Calculated properties

When In2NP [Pmc2_1] is calculated with HSE06 hybrid DFT (remark: doubtful: the step to a band edge, which was taken from another method's bands, may not hold here), the theoretical bandgap energy is 0.0 eV.
We ran DFT-LDA on a (100)-oriented surface of La3Sn7 [Cmmm] (6.8 Å thick film) and found that its theoretical bandgap energy is 0.0 eV.
We ran PBE0@PBE on a (11-20)-oriented surface of InGaAsP [P3m1] (6.2 Å thick film) and found that its theoretical bandgap energy is 2.3 eV.
When a sheet of Sb3GaSe4Te2 is calculated with HSE06 hybrid DFT, the theoretical bandgap energy is 0.5 eV.
When a (11-20)-oriented surface of potassium lutetium tetrafluoride [R-3m] (7.7 Å thick film) is calculated with HSE06@PBE, the theoretical bandgap energy is 8.8 eV.
When KNaSiAs2 [C2] is calculated with DFT (PBEsol), the theoretical bandgap energy is 0.8 eV.
We ran vdW-DF2 on a (100)-oriented surface of Mg5ZnO6 [C2/m] (19.0 Å thick film) and found that its theoretical bandgap energy is 3.5 eV.
We ran HSE06 hybrid DFT on lithium fluoride and found that its theoretical bandgap energy is 11.6 eV. When LiF (Fm-3m) is measured, the band gap is 13.6 eV (direct, at zone centre).
When the (11-20) surface of GaAlAs2 [P3m1] (6.0 Å film) is calculated with PBE+D4, the theoretical bandgap energy is 0.8 eV.
We ran DFT-LDA on the (001) surface of Li [Fm-3m] (10.8 Å film) and found that its theoretical bandgap energy is 0.0 eV. Experiment gives bulk Li (bcc, Im-3m) a band gap of 0 eV (a metal, no gap).
When ScGe2TaO8 [I-4] is calculated with HSE06 hybrid DFT, the theoretical bandgap energy is 5.2 eV.
When a (311)-oriented surface of rhodium (6.8 Å thick film) is calculated with DFT (PBEsol), the theoretical bandgap energy is 0.0 eV. Experiment gives bulk Rh (Fm-3m) a band gap of 0 eV (a metal, no gap).
We ran HSE06@PBE on a (100)-oriented surface of ordered Sn0.5Si0.5O2 [P-42_1m] (4.4 Å thick film) and found that its theoretical bandgap energy is 4.6 eV.
When a (11-20)-oriented surface of ordered Si0.25Ge0.75 [R3m] (H-terminated 8.0 Å slab) is calculated with HSE06@PBE, the theoretical bandgap energy is 1.7 eV.
We ran PBE+D3 on a freestanding sheet of δ-gallium selenide [P6_3mc] (3L) and found that its theoretical bandgap energy is 1.3 eV. When GaSe (P63mc) is measured, the band gap is 3.5 eV (film, 1 layer, 77 K, scanning tunnelling spectroscopy).
When alpha′-FeCo is calculated with LAK, the theoretical bandgap energy is 0.0 eV. Experimentally, FeCo (phase not stated) has a band gap of 0 eV (metallic, no gap).